| Crystal | Symmetry | System | Method | Mean atomic volume [Å³ per atom] | experiment |
|---|---|---|---|---|---|
| SnIn5NiCo | No. 99 | pressure: 1.5 GPa | SevenNet-0 (machine-learned potential) | 20.8 | - |
| Ge2SnTiO6 | P4/mmm | - | BLYP | 13.0 | - |
| Pt6Ge2Si | No. 174 | ε_biax = -1.6% in the (11-20) plane | MACE-MPA-0 (machine-learned potential) | 15.4 | - |
| V2NbTaO10 | No. 6 | ε_biax = +1% in the (100) plane | PET-OMat-S (machine-learned potential) | 17.0 | - |
| CuRh | No. 187 | - | DFT-PBE | 13.3 | - |
| ScBN2 | No. 156 | - | PET-OMAD-S (machine-learned potential) | 10.0 | - |
| GaInY2O6 | No. 187 | - | DFT-PBEsol | 13.2 | - |
| ordered MoS1.25Se0.75 | No. 156 | - | r2SCAN+D3(BJ) | 18.8 | - |
| Mn2NiAuSb2 | R3m | - | DFT-PBEsol | 18.8 | - |
| niobium metal | No. 229 | - | optB86b-vdW | 18.0 | volume = 18.07 Å³/atom (diffraction) |
| cadmium(II) chloride | No. 58 | - | DFT-PBEsol | 24.2 | CdCl2 (R-3m): volume = 24.94 Å³/atom (diffraction) |
| Ti2HfSr3O9 | No. 123 | uniaxial strain ∥ [001]: -1.2% | SevenNet-0 (machine-learned potential) | 12.9 | - |
| GeSi4C4Sn | No. 156 | ε_biax = +1% in the (10-10) plane | DFT-r2SCAN | 13.4 | - |
| zinc-blende ZnS | No. 216 | uniaxial strain ∥ [111]: -0.75% | DFT-PBEsol | 19.2 | unstrained ZnS (F-43m): volume = 20.51 Å³/atom (diffraction) |
| L10 FePt | - | pressure: 6 GPa | PET-OMat-S (machine-learned potential) | 12.9 | FePt (P4/mmm) at ambient pressure: volume = 13.70 Å³/atom (diffraction) |
| tetragonal bismuthyl chloride | No. 129 | uniaxial strain ∥ [110]: +1.5% | PBE+D3(BJ) | 18.7 | unstrained BiOCl (P4/nmm): volume = 18.52 Å³/atom (diffraction) |